First-principles data

When C3 N1 Zr4 [Pm-3m, No. 221] is calculated with GGA-PBEsol, the energy of mixing from ZrN and ZrC in the Fm-3m structure is -37.18 meV/atom. We ran GGA-PBE on the (111) surface plane of palladium (6.7 Å thick film) and found that its density of states within about 0.2 eV of the Fermi level is 2.392 states/eV per atom. When a neutral Ta-on-Nb antisite (TaNb) in ordered Ta0.5Nb0.5N [P-6m2, No. 187] (36-atom host supercell) is calculated with GGA-PBE, the mean outward shift of the defect site's first shell of neighbours is -0.011 Å and the largest shift of a host atom is 0.012 Å. We ran GGA-PBEsol on a sheet of Ga6TeSe2S3 (remark: doubtful) and found that its electron affinity is 4.17 eV. When a sheet of HfTaPtSe6 is calculated with DFT-LDA (remark: doubtful), the density of states within about 0.4 eV of the Fermi level is 0.378 states/eV per atom. When Te incorporated on the As sublattice (TeAs) in ordered AlAs0.5Sb0.5 [P-4m2, No. 115] (site fraction 1/8) is calculated with GGA-PBEsol, the substitution energy is 0.88 eV. When Br3 Cs1 Sc1 [Pm-3m, No. 221] is calculated with GGA-PBE, the density of states within about 0.4 eV of the Fermi level is 0.619 states/eV per atom, the shear modulus (Hill average) is 15.42 GPa, the Young's modulus (Hill average) is 38.89 GPa, the elastic constant C11 is 53.52 GPa, the elastic constant C12 is 13.91 GPa and the elastic constant C44 is 13.03 GPa. We ran HSE06@PBE on the (11-20) surface plane of C2 K2 Pt1 [P-3m1, No. 164] (10.4 Å thick film) and found that its ionization energy is 2.98 eV. When Ge1 Si6 Sn5 [P31m, No. 157] is calculated with r²SCAN, the volume is 26.1 Å³/atom. We ran DFT-LDA on PdNiGe2 [P21/m] and found that its density of states within about 0.2 eV of the Fermi level is 0.348 states/eV per atom. We ran PET-OMat-S+D3(BJ) (machine-learned potential) on Ga4TeSe2S [P3m1] and found that its shear modulus (Hill average) is 18.12 GPa, its Young's modulus (Hill average) is 45.29 GPa, its elastic constant C11 is 83.91 GPa, its elastic constant C12 is 23.52 GPa, its elastic constant C13 is 11.69 GPa and its elastic constant C33 is 36.24 GPa. When ordered Hf0.5Ti0.5C [R-3m, No. 166] is calculated with DFT-LDA, the lattice constant a is 3.139 Å and the lattice constant c is 15.30 Å. When a 2D form of silicon phosphide is calculated with r²SCAN (remark: doubtful: it includes the strain energy of another functional's geometry), the formation energy is -0.17 eV/atom. We ran GGA-PBE on the (100) surface plane of Nb1 O4 V1 [P-42_1m, No. 113] (7.1 Å thick film) and found that its mean distance to the nearest neighbour is 1.903 Å, its distance between the film's outermost nuclei is 6.756 Å and its shortest distance between two atoms is 1.853 Å. When In1 N3 Sc2 [I4/mmm, No. 139] is calculated with GGA-PBE, the lattice constant a is 3.230 Å, the lattice constant c is 13.82 Å, the density is 5.686 g/cm³, the mean distance to the nearest neighbour is 2.234 Å and the mean distance from In to its 6 nearest neighbours is 2.314 Å. We ran GFN1-xTB (tight binding) on GeSi5 [P3m1] and found that its calculated widest gap near the Fermi level is 0.464 eV and its calculated gap between filled and empty levels is 0.464 eV. We ran PBE0@PBE on the (11-20) surface plane of ordered Sn0.5Si0.5C [P6_3mc, No. 186] (8.4 Å thick film) and found that its calculated band gap is 1.37 eV. We ran GGA-PBEsol on Co3 Fe1 Ni3 Pd1 [P-4m2, No. 115] and found that its lattice constant a is 3.542 Å, its lattice constant c is 7.056 Å, its density is 9.663 g/cm³, its mean distance to the nearest neighbour is 2.463 Å and its mean distance from Pd to its 12 nearest neighbours is 2.534 Å. We ran GGA-PBEsol on the (110) surface plane of B2 Co1 Ni3 [Fmm2, No. 42] (5.4 Å thick film) (remark: doubtful: it includes the strain energy of another functional's geometry) and found that its surface energy is 3.13 J/m2. When the (11-20) surface plane of As2 Ga1 In2 P1 [P3m1, No. 156] (4.2 Å thick film) is calculated with DFT-LDA, the calculated band gap is 1.57 eV. We ran r²SCAN on the (110) surface plane of C5 W6 [C2/m, No. 12] (13.1 Å thick film) and found that its density of states within about 0.2 eV of the Fermi level is 0.368 states/eV per atom. When Co3 Ge2 Se2 [R-3m, No. 166] is calculated with GGA-PBE, the calculated band gap is 0.00 eV. When the (11-20) surface plane of As2 B1 Ga1 [P3m1, No. 156] (7.4 Å thick film) is calculated with GGA-PBE, the ionization energy is 5.05 eV. We ran DFT-LDA on the (11-20) surface of SiC [R3m] (6.2 Å film) and found that its work function is 5.03 eV. In experiments on SiC (phase not stated), the work function is 3.5 eV (thermionic emission). We ran GGA-PBEsol on the (111) surface of purple plague (Al2Au) [Fm-3m] (13.9 Å film) and found that its surface energy is 1.20 J/m2. When neutral Li in an interstitial position (Li_i) in Mo2 S1 Se7 W2 [Cm, No. 8] (24-atom supercell, referenced to the pure elements) is calculated with PBE+D3(BJ), the formation energy is -0.48 eV. When the (001) surface plane of rutile magnesium fluoride [P4_2/mnm, No. 136] (4.6 Å thick film) is calculated with GGA-PBE, the ionization energy is 7.57 eV. We ran GGA-PBE on Nb2 Ta1 [Fmmm, No. 69] and found that its volume is 18.2 Å³/atom. When the (100) surface of HfWTe8 [P422] (19.4 Å film) is calculated with GGA-PBE, the work function is 4.69 eV. We ran PBE+D3(BJ) on Al3GaAs2Sb2 [Pmm2] (remark: doubtful) and found that its mean electron effective mass is 0.09 m_e. When Te substituting for I in demicheleite-(I) (BiSI) [Pnma] (1 in 8) is calculated with rev-vdW-DF2, the calculated widest gap near the Fermi level is 1.037 eV and the calculated gap between filled and empty levels is 0.154 eV. Measurements on undoped BiSI (Pnma) find a band gap of 1.5 eV (powder, room-temperature diffuse reflectance). When Co2 Mo2 Si3 Ti1 [Cmcm, No. 63] is calculated with RPBE (remark: doubtful: it includes the strain energy of another functional's geometry), the formation energy is -0.53 eV/atom.